DFT results

Q: What does HSE give for BaCu4As2 (R-3m)?
A: The formation energy is -0.47 eV/atom.

Q: What does HSE give for SiIn (Amm2) (remark: doubtful: it relaxed to a cell whose proportions differ from the given one's by over 8%)?
A: The volume is 21.5 Å³/atom.

Q: What does GGA-PBEsol give for Zr2AuCu (I4/mmm)?
A: The volume is 17.8 Å³/atom.

Q: What does HSE give for TiZrCN (R3m) (in the HfZrCN lattice)?
A: The density of states within about 0.2 eV of the Fermi level is 0.268 states/eV per atom and the mean Fermi velocity is 7.374 10⁵ m/s.

Q: What does r²SCAN give for Zr2VFe3 (R-3m) (under an applied pressure of 4 GPa) (remark: doubtful)?
A: The magnetic moment is 0.63 μB/atom.

Task: estimate the r²SCAN result for RbKPdBr4 (Pmmm).
Answer: formation energy -1.46 eV/atom

Q: What does WC give for Nb3Ru (Fm-3m)?
A: The density of states within about 0.2 eV of the Fermi level is 0.571 states/eV per atom and the mean Fermi velocity is 5.348 10⁵ m/s.

Task: estimate the r²SCAN result for BaLaZn3In (P3m1).
Answer: volume 27.2 Å³/atom

Q: What does PET-MAD-S 1.6 (machine-learned potential) give for RbBrCl2 (R-3m)?
A: The elastic constant C44 is 6.21 GPa, the Poisson's ratio (Hill average) is 0.293, the longitudinal speed of sound in a polycrystal is 2.627 km/s, the transverse speed of sound in a polycrystal is 1.421 km/s and the elastic Debye temperature is 150.4 K.

Task: estimate the r²SCAN result for ZnAs (Pbca) (-2.4% axial strain along [010] at fixed cross-section).
Answer: calculated smallest direct gap 1.098 eV

Q: What does WC give for TiAl3-type VPd3 ([100]–[001] shear strain: +4.5%)?
A: The magnetic moment is 0.12 μB/atom.

Q: What does GGA-PBEsol give for RbTl3In4Se4 (Cm)?
A: The volume is 30.5 Å³/atom.

Q: What does PET-OMat-S (machine-learned potential) give for In5Sb3S3 (Pmm2) (in the In5Sb3Se3 lattice)?
A: The lowest optical phonon at the zone centre (negative if imaginary) is 24.85 cm⁻¹.

Q: What does PET-MAD-S 1.6 (machine-learned potential) give for Cd2Be4S3Se3 (P3m1)?
A: The lowest optical phonon at the zone centre (negative if imaginary) is 34.79 cm⁻¹.

Task: estimate the GGA-PBEsol result for TaCo2Al (P4/mmm).
Answer: bulk modulus 217 GPa

Q: What does GGA-PBEsol give for InAu2Bi (Pm)?
A: The volume is 22.3 Å³/atom.

Task: estimate the HSE06+D3(BJ) result for BiSbSTeSe (Cm) (remark: doubtful: it includes the strain energy of another functional's geometry).
Answer: energy of mixing from BiSbSTe2 and BiSbSSe2 in the Cm structure -5.268 meV/atom

In experiments on PdTe2 (P-3m1), the volume is 23.90 Å³/atom (113 K, diffraction).
Task: estimate the SevenNet-l3i5 (machine-learned potential) result for 1T-PdTe2.
Answer: volume 25.3 Å³/atom

In the lab, Ga2Se3 (Cc) shows a volume of 24.56 Å³/atom (diffraction).
Q: What does r²SCAN give for orthorhombic Ga2Se3 (Imm2)?
A: The volume is 25.3 Å³/atom.

Task: estimate the r²SCAN result for Mg5ZrPd3Zn3 (Imm2).
Answer: lowest optical phonon at the zone centre (negative if imaginary) 30.25 cm⁻¹

Task: estimate the HSE result for ZrSnO4 (I41/amd).
Answer: calculated band gap 4.43 eV

Q: What does DFT-LDA give for LaTi2Si2C (P4/mmm) (remark: without LO-TO splitting)?
A: The highest zone-center phonon is 621 cm-1.

Task: estimate the DFT-LDA result for Cu2CdSiS2Se2 (Fmm2) (under an applied pressure of 2 GPa).
Answer: volume 19.2 Å³/atom

Q: What does GGA-PBEsol give for BaSrAs2 (P-6m2) (remark: doubtful: the gap is so narrow that the bands may be crossed or inverted)?
A: The calculated smallest direct gap is 0.749 eV.